Calculated properties

| formula | symmetry | case | theory | volume [Å³ per atom] | lab value |
|---|---|---|---|---|---|
| SnPb₃ | R3m, No. 160 | - | PBE | 41.7 | - |
| wurtzite AlN | P63mc | - | r²SCAN | 10.4 | volume = 10.43 Å³/atom (diffraction) |
| HgTi₂C₂ | P4mm, No. 99 | - | MACE-MPA-0 (machine-learned potential) | 16.6 | - |
| Al₂CuAg | P2/m, No. 10 | (001) in-plane biaxial strain of +2.4% | PET-OMAD-S (machine-learned potential) | 15.2 | - |
| Sn₃KP₃ | Pnma, No. 62 | -3.6% strain applied along the [010] axis | PBE | 29.3 | - |
| ordered Ta₀.₅Nb₀.₅O₂ | Cmmm, No. 65 | pressure: 4 GPa | PET-OMat-S (machine-learned potential) | 12.0 | - |
| ZnSe (zinc selenide) | - | +1% strain applied along the [111] axis | PBEsol | 22.5 | unstrained ZnSe (F-43m): volume = 22.55 Å³/atom (diffraction) |
| SrBaNBr | R3m, No. 160 | -1.2% strain applied along the [0001] axis | PET-MAD-S 1.6 (machine-learned potential) | 26.8 | - |
| ordered Ge₀.₂₅Si₀.₇₅O₂ | P2/m, No. 10 | -3.6% strain applied along the [100] axis | PET-OMat-S (machine-learned potential) | 8.3 | - |
| MgSiO₃ (magnesium metasilicate) | Imm2, No. 44 | - | PBEsol | 8.7 | MgSiO3 (Pbca): volume = 10.39 Å³/atom (diffraction) |
| Al₄GaIn₂P₇ | Imm2, No. 44 | (001) in-plane biaxial strain of +1% | GFN1-xTB (tight binding) | 23.0 | - |
| Ga₂NI | P6̄m2, No. 187 | - | LDA | 20.6 | - |
| In2PAs | P-4m2 | +1.5% biaxial strain in the (001) plane | GFN1-xTB (tight binding) | 27.5 | - |
| Li₂RbSb | Fm3̄m, No. 225 | - | SCAN | 25.3 | - |
| Li4Rh2HgSi | R3m | - | PET-OMAD-S (machine-learned potential) | 13.4 | - |
| ZnMgH₃F | Amm2, No. 38 | - | PET-MAD-S 1.6 (machine-learned potential) | 9.9 | - |
| InNaTe₂ | I4/mcm, No. 140 | - | PBE | 32.0 | volume = 31.53 Å³/atom (diffraction) |
| TiSn3S4Se4 | Cm | +1.5% uniaxial strain along [100] | PBEsol | 24.1 | - |
| TiSi | Cmmm | -2.4% biaxial strain in the (100) plane | PBEsol | 13.9 | - |
| AgInS₂ (silver indium sulfide) | R3̄m, No. 166 | - | PET-OMat-S (machine-learned potential) | 20.3 | volume = 19.76 Å³/atom (diffraction) |
| GeZrO₄ | Cmmm, No. 65 | +1% strain applied along the [010] axis | PET-MAD-S 1.6 (machine-learned potential) | 11.2 | unstrained GeZrO4 (I41/a): volume = 10.41 Å³/atom (diffraction) |
| InScSi₂O₇ | C2/m, No. 12 | - | PBEsol | 11.8 | - |
| HfSrP₂ | R3̄m, No. 166 | - | LDA | 21.4 | - |
| Sn₂Au₃Cu₃ | P6̄m2, No. 187 | - | MACE-MPA-0 (machine-learned potential) | 17.5 | - |